DFT results

At the GGA-PBEsol level, the (11-20) surface of CdHgSeTe (R3m) (6.7 Å film) shows a calculated E$_{gap}$ of 1.1 eV.
At the GGA-PBEsol level, a (11-20) slab of TaWN$_2$ (P3m1, No. 156) (6.0 Å thick film) shows a calculated E$_{gap}$ of 0.0 eV.
According to HSE06 hybrid DFT, a (010) slab of Nb$_2$As$_3$P (thickness: approx. 8 Å, indexing: ordered cell) has a calculated E$_{gap}$ of 0.0 eV.
At the rSCAN level, AuBr (P42/ncm) shows a calculated E$_{gap}$ of 1.8 eV.
At the PBE+D3(BJ) level, a sheet of InGa5Te6 (Cm) (1 layer) shows a calculated E$_{gap}$ of 1.5 eV.
Experimentally, bulk YVO4 (I41/amd) has a band gap of 3.8 eV. At the GGA-PBEsol level, a (110) slab of zircon-type YVO$_4$ (7.5 Å thick film) shows a calculated E$_{gap}$ of 2.7 eV.
At the GGA-PBEsol level, a (100) slab of KAuS (Cmcm, No. 63) (6.3 Å thick film) shows a calculated E$_{gap}$ of 2.0 eV.
According to GGA-PBEsol, RuRhAl$_2$ (P4/mmm, No. 123) has a calculated E$_{gap}$ of 0.0 eV.
According to DFT-LDA, a (010) slab of PdAuIn$_4$Sb$_4$ (C222, No. 21) (11.8 Å thick film) has a calculated E$_{gap}$ of 0.0 eV.
At the HSE06@PBE level, an isolated sheet of Al$_2$Cl$_5$F shows a calculated E$_{gap}$ of 6.7 eV.
At the HSE06 hybrid DFT level, Ba$_2$HfZrO$_6$ (P4/mmm, No. 123) shows a calculated E$_{gap}$ of 4.9 eV.
When bulk GaAs (zincblende, F-43m) is measured, the band gap is 1.4 eV. At the HSE06@PBE level, a (110) slab of cubic GaAs (8.0 Å thick film) shows a calculated E$_{gap}$ of 1.7 eV.
At the HSE06 hybrid DFT level, a (100) slab of Sr$_4$As$_2$O (~7 Å thick, indexed on the ordered crystal's axes, outermost Sr replaced by Ca) (remark: doubtful: the step to a band edge, which was taken from another method's bands, may not hold here) shows a calculated E$_{gap}$ of 0.0 eV.
According to RPBE, a (11-20) slab of Ti$_2$CO (R-3m, No. 166) (4.5 Å thick film) has a calculated E$_{gap}$ of 0.0 eV.
In experiments on Al0.25Ga0.75N (alloy), the optical gap is 4.2 eV (film, nanostructure, 10 K, approximate absorption edge, waveguide layer in GaN quantum dot heterostructure, photoluminescence excitation). At the GGA-PBEsol level, a (11-20) slab of Ga$_3$AlN$_4$ (P3m1, No. 156) (8.0 Å thick film) shows a calculated E$_{gap}$ of 1.8 eV.
According to r2SCAN meta-GGA, AlTaO4 (Cmmm) has a calculated E$_{gap}$ of 2.1 eV.
According to PBE0@PBE, a (11-20) slab of SnGeSSe (R3m, No. 160) (4.0 Å thick film) has a calculated E$_{gap}$ of 2.4 eV.
According to HSE06+D3(BJ), Bi$_3$SbS$_2$TeSe$_3$ (Cm, No. 8) has a calculated E$_{gap}$ of 0.7 eV.
According to GGA-PBE, Hg4Cd4Se4TeS3 (Imm2) has a calculated E$_{gap}$ of 0.0 eV.
According to BLYP, a (001) film of TaB (about 8 Å thick) has a calculated E$_{gap}$ of 0.0 eV.
At the HSE06@PBE level, the (11-20) surface of Al3P2As (P3m1) (9.8 Å film) shows a calculated E$_{gap}$ of 1.6 eV.
At the WC level, Rb$_2$BiSbAl$_2$O$_7$ (P3m1, No. 156) shows a calculated E$_{gap}$ of 3.2 eV.
As measured, bulk BaFe2S3 (Cmcm) has a band gap of 0.16 eV (Arrhenius fit of resistivity). According to GGA-PBEsol, a (110) slab of BaFe$_2$S$_3$ (Cmcm, No. 63) (6.6 Å thick film) (remark: doubtful) has a calculated E$_{gap}$ of 0.0 eV.
According to DFT-LDA, a (010) slab of PtNiSi$_2$ (Pmc2$_1$, No. 26) (5.8 Å thick film) has a calculated E$_{gap}$ of 0.0 eV.